Computed values

LuLaTe6, atomically thin sheet, strained +2.4% along both in-plane axes by PET-OMAD-S (machine-learned potential) -> E(ε) − E(0) 13.35 meV per atom, mean in-plane 2D stress (positive = tensile) 3.537 N/m
Sc2GaAlO6 (No. 8) by optB88-vdW -> computed smallest direct gap 2.805 eV
MgCdZn2O4 (No. 156), uniaxial strain ε = -3% along [1-100] by PBEsol -> length of lattice vector a 3.250 Å, lattice parameter c 21.84 Å, density 5.394 g/cm3, mean distance to the closest neighbouring atom 1.986 Å, shortest center-to-vertex distance in the Mg coordination polyhedron 1.955 Å, d_max from Mg to its first coordination shell 1.990 Å
CoRh2Ni3Al6 (No. 25) by SevenNet-0 (machine-learned potential) -> B0 160 GPa
HfZr2TaN4 (No. 156) by PET-OMAD-S (machine-learned potential) -> elastic stiffness constant C44 134.3 GPa, Poisson's ratio νH in the Hill approximation 0.258, speed of sound (longitudinal, polycrystalline) 6.368 km/s, S-wave velocity of the polycrystalline material 3.636 km/s, θD from the mean sound velocity 536.5 K
cubic PbZrO3, relaxed from Pm-3m by r²SCAN -> volume per atom 14 Å^3/atom; vs measured: PbZrO3 (Pbam): volume 14.25 Å³/atom (300 K, diffraction)
2H-WTe2 (No. 194), uniaxial strain ε = -0.75% along [1-100] by GLLB-SC -> computed smallest direct gap 1.241 eV
Hf3SiO8 (No. 10) by PET-OMat-S+D3(BJ) (machine-learned potential) -> volume per atom 11 Å^3/atom